rhombohedral Rh3AlCo2Se2S6 [#166] was studied in r2SCAN+rVV10, where its volume equals 17.6 Å³/atom. Pb2SnGeTe4 [P1] was studied in HSE06, where its volume equals 32.5 Å³/atom. Within r2SCAN+rVV10, rhombohedral Sb3Te2 [#166] is found to have a volume of 31.2 Å³/atom. Within r2SCAN+rVV10, cubic CuPtMg2 [#225] is found to have a volume of 15.2 Å³/atom. Experimentally, BaN2 (C2/c) has a volume of 18.39 Å³/atom (295 K, diffraction). Within r2SCAN, orthorhombic barium pernitride [#60] is found to have a volume of 20.0 Å³/atom. Within r2SCAN, monoclinic Hf4Gd2O11 [#8] is found to have a volume of 12.2 Å³/atom. TlIn(PO4)(OH) [Pna21] was studied in HSE06, where its volume equals 14.4 Å³/atom. ZnBeTe2 [I-42d] was studied in HSE06, where its volume equals 25.4 Å³/atom. Within r2SCAN+U, orthorhombic Fe2PbO4 [#62] is found to have a volume of 11.7 Å³/atom. PtZnP6 [Pn-3] was studied in HSE06, where its volume equals 17.4 Å³/atom. Within r2SCAN+rVV10, GaSbTe [R-3m] is found to have a volume of 32.0 Å³/atom. Within r2SCAN, rhombohedral Mo2VC2 [#166] is found to have a volume of 11.0 Å³/atom. cubic MoPbO3 was studied in r2SCAN, where its volume equals 12.9 Å³/atom. Within r2SCANh, LiGaAl3P3Se2 [Cmc21] is found to have a volume of 21.4 Å³/atom. HfAlAs [P4/nmm] was studied in PBEsol, where its volume equals 18.2 Å³/atom. monoclinic Hg2PoSe [#10] was studied in r2SCAN+rVV10, where its volume equals 31.6 Å³/atom. Within r2SCAN+U, SrNiCo2O6 [Cmcm] is found to have a volume of 11.8 Å³/atom. tetragonal ZrPb2Tl2Te5 [#76] was studied in r2SCAN+rVV10, where its volume equals 33.4 Å³/atom. Y2NCl2 [P-3m1] was studied in r2SCAN+D4, where its volume equals 20.6 Å³/atom. Zn4In2Te5 [I41/amd] was studied in r2SCAN+rVV10, where its volume equals 30.4 Å³/atom. Within revTPSS, orthorhombic GaCo4Y [#65] is found to have a volume of 13.9 Å³/atom. Within HSE06, RbLaCu4O8 [Pban] is found to have a volume of 14.9 Å³/atom. monoclinic InSe2 [#12] was studied in r2SCAN+rVV10, where its volume equals 26.1 Å³/atom. Within r2SCAN, tetragonal Ga3Ni4Sc13 [#137] is found to have a volume of 19.6 Å³/atom. orthorhombic Bi2GaBa2P2 [#66] was studied in r2SCAN+rVV10, where its volume equals 30.9 Å³/atom. monoclinic Sn5CrZn5N12 [#7] was studied in r2SCAN, where its volume equals 13.6 Å³/atom. Co4Ni4Pd [I4/mmm] was studied in r2SCAN, where its volume equals 11.1 Å³/atom. cubic TaCuBa2O6 [#225] was studied in r2SCAN+U, where its volume equals 13.1 Å³/atom. Within r2SCAN, rhombohedral Be15Cu2Ti2 [#166] is found to have a volume of 9.2 Å³/atom. orthorhombic Co2ScB2 [#70] was studied in r2SCAN, where its volume equals 11.0 Å³/atom. K2NaAgAl4S8 [P-1] was studied in r2SCAN+rVV10, where its volume equals 22.2 Å³/atom. HgMo2Te4 [P-3m1] was studied in r2SCAN+rVV10, where its volume equals 26.7 Å³/atom.